Within r2SCAN, tungsten at the lutetium position in zircon lutetium orthovanadate (16.7% W) is found to have a calculated widest gap near the Fermi level of 2.083 eV and a calculated gap between filled and empty levels of 0.328 eV. In experiments on undoped LuVO4 (I41/amd), the band gap is 3.8 eV (single crystal).

hexagonal barium titanate (P6₃/mmc, no. 194) was studied in MVS, where its calculated widest gap near the Fermi level equals 2.305 eV and its calculated gap between filled and empty levels equals 2.305 eV. As measured, BaTiO3 (tetragonal, P4mm) has a band gap of 3.2 eV.

BaZnP2O7 (P-1) was studied in DD-RSH-CAM, where its calculated widest gap near the Fermi level equals 9.034 eV and its calculated gap between filled and empty levels equals 9.034 eV.

Within PBEsol0, a neutral missing phosphorus atom (8-fold site) in Rb₃KCu₂P₂ (Pm, no. 6) (32-atom cell) (remark: doubtful) is found to have a calculated widest gap near the Fermi level of 1.224 eV and a calculated gap between filled and empty levels of 1.224 eV.

A neutral native phosphorus interstitial in Ga₅Al₃P₈ (Pmm2, no. 25) (32-atom cell) was studied in WC, where its calculated widest gap near the Fermi level equals 0.422 eV and its calculated gap between filled and empty levels equals 0.000 eV.

Magnesium at the zinc position (site 2 of 4) in Hg₂Zn₄S₃Se₃ (P1, no. 1) (1 in 8) was studied in HSE06, where its calculated widest gap near the Fermi level equals 1.494 eV and its calculated gap between filled and empty levels equals 1.494 eV.

Within HSE06, γ-nickel orthosilicate is found to have a calculated widest gap near the Fermi level of 4.620 eV, a calculated gap between filled and empty levels of 4.620 eV and a largest spin moment on one atom of 1.713 μB. As measured, Ni2SiO4 (Pnma) has an ordered moment of 2.03 μB (for Ni, 2 K, neutron powder diffraction).

Ti substituting for W in Bi2WO6 (Aea2) (1 in 4) was studied in mBEEF, where its calculated widest gap near the Fermi level equals 1.475 eV and its calculated gap between filled and empty levels equals 1.475 eV.

Within HSE06, lanthanum at the yttrium position in M-yttrium tantalate (C2/c, no. 15) (25% La) is found to have a calculated widest gap near the Fermi level of 5.786 eV and a calculated gap between filled and empty levels of 5.786 eV. In the lab, undoped YTaO4 (C2/c) shows an optical gap of 5.0 eV (single crystal, absorption edge from Tauc plots of polarized transmittance).

C substituting for Ge (site 2 of 4) in SnSi2Ge3 (P-4m2) (1 in 12) was studied in CAM-B3LYP, where its calculated widest gap near the Fermi level equals 2.705 eV and its calculated gap between filled and empty levels equals 2.705 eV.

NiB₂O₄ (nickel metaborate) (C2/c, no. 15) was studied in TASK (remark: not the ground state; doubtful), where its calculated widest gap near the Fermi level equals 3.422 eV.

Within HISS, Cd7ZnSe5Te3 (P3m1) is found to have a calculated widest gap near the Fermi level of 1.273 eV and a calculated gap between filled and empty levels of 1.273 eV.

Within PBEsol, Ta substituting for Ti in Ti2Ni2AlBi (I-42d) (1 in 8) is found to have a calculated widest gap near the Fermi level of 0.539 eV and a calculated gap between filled and empty levels of 0.000 eV.

Indium at the tin position in SrLa₂SnO₆ (P2₁/c, no. 14) (1 in 4) was studied in r2SCAN+rVV10, where its calculated widest gap near the Fermi level equals 2.494 eV and its calculated gap between filled and empty levels equals 0.000 eV.

Within HSE06, a neutral missing sulfur atom (next to 1 S) in BaPtS₆ (P1̄, no. 2) (24-atom cell) is found to have a calculated widest gap near the Fermi level of 2.235 eV and a calculated gap between filled and empty levels of 2.235 eV.

Arsenic at the sulfur position (next to 4 Bi) in SrBi₂S₄ (Cmcm, no. 63) (1 in 16) was studied in HSE06 (remark: doubtful: the cell's symmetry or starting geometry may have kept it from a lower structure), where its calculated widest gap near the Fermi level equals 0.808 eV and its calculated gap between filled and empty levels equals 0.808 eV.

A neutral missing indium atom (site 2 of 4) in In₄Ga₂Se₅S (P3m1, no. 156) (36-atom cell) was studied in HSE06+D3(BJ), where its calculated widest gap near the Fermi level equals 0.946 eV, its calculated gap between filled and empty levels equals 0.000 eV, its net spin moment of the cell equals 1 μB and its largest spin moment on one atom equals 0.201 μB.

Within HSE06, RbKPdBr4 (Pmmm) is found to have a calculated widest gap near the Fermi level of 2.726 eV and a calculated gap between filled and empty levels of 2.726 eV.

Sr₃HfGe₂O₉ (P3̄m1, no. 164) was studied in HSE06, where its calculated widest gap near the Fermi level equals 4.271 eV and its calculated gap between filled and empty levels equals 4.271 eV.

Ba₃AlN₃ (P6₃/m, no. 176) was studied in HSE06, where its calculated widest gap near the Fermi level equals 1.138 eV and its calculated gap between filled and empty levels equals 1.138 eV.

Within HSE06, tin at the germanium position (site 1 of 3) in SiGe (P6̄m2, no. 187) (1 in 24) is found to have a calculated widest gap near the Fermi level of 0.841 eV and a calculated gap between filled and empty levels of 0.841 eV. Measurements on Si0.5Ge0.5 (alloy, amorphous) find an optical gap of 1.45 eV (film, hydrogenated a-Si,Ge:H, about 50 at.% Ge, glow discharge, Tauc plot).

An ultrathin sheet of Hf₃TiSe₈ was studied in HSE06, where its calculated widest gap near the Fermi level equals 0.900 eV and its calculated gap between filled and empty levels equals 0.900 eV.

Within HSE06, Zn10S2TeSe7 (P1) (far pair) is found to have a calculated widest gap near the Fermi level of 2.374 eV and a calculated gap between filled and empty levels of 2.374 eV.

Within HSE06, neutral antisite lead on the thallium sublattice in Tl₂PbHfSe₄ (C2/c, no. 15) (32-atom cell) (remark: doubtful: a hybrid seldom loses a moment, so this one has probably kept a false state from its start) is found to have a calculated widest gap near the Fermi level of 0.837 eV, a calculated gap between filled and empty levels of 0.000 eV, a net spin moment of the cell of 0.000 μB and a largest spin moment on one atom of 0.000 μB.

Na substituting for Cu in chalcopyrite CuAlSe2 (I-42d) (1 in 8) was studied in r2SCAN+D3(BJ), where its calculated widest gap near the Fermi level equals 1.616 eV and its calculated gap between filled and empty levels equals 1.616 eV. When undoped CuAlSe2 (chalcopyrite, I-42d) is measured, the band gap is 2.7 eV (298 K).

Ga₂AlBAs₄ (Cm, no. 8) was studied in PBE0, where its calculated widest gap near the Fermi level equals 2.014 eV and its calculated gap between filled and empty levels equals 2.014 eV.

Sr substituting for Mo in Mg2Mo3O8 (P63mc) (1 in 6) was studied in mBEEF (remark: doubtful: the cells may differ in a second way, such as a distortion that only some of them made, so their differences needn't come from the stated change), where its calculated widest gap near the Fermi level equals 1.018 eV and its calculated gap between filled and empty levels equals 0.636 eV.

La₂H₂Cl₃I (P3m1, no. 156) was studied in rVV10, where its calculated widest gap near the Fermi level equals 2.930 eV and its calculated gap between filled and empty levels equals 2.930 eV.

Within r2SCAN-L, bromine at the sulfur position (site 2 of 3) in NaAlP₂S₆ (Fdd2, no. 43) (1 in 24) (remark: doubtful) is found to have a calculated widest gap near the Fermi level of 1.073 eV.

Within DD-RSH-CAM, Ba₄Au₂AsP (P2/m, no. 10) is found to have a calculated widest gap near the Fermi level of 1.310 eV and a calculated gap between filled and empty levels of 1.310 eV.

Within HSE06, La₂ZnO₄ (P1̄, no. 2) is found to have a calculated widest gap near the Fermi level of 4.637 eV and a calculated gap between filled and empty levels of 4.637 eV.

Oxygen at the fluorine position in elpasolite-type K₂LiFeF₆ (1 in 24) was studied in PBEsol, where its calculated widest gap near the Fermi level equals 1.023 eV and its calculated gap between filled and empty levels equals 1.023 eV.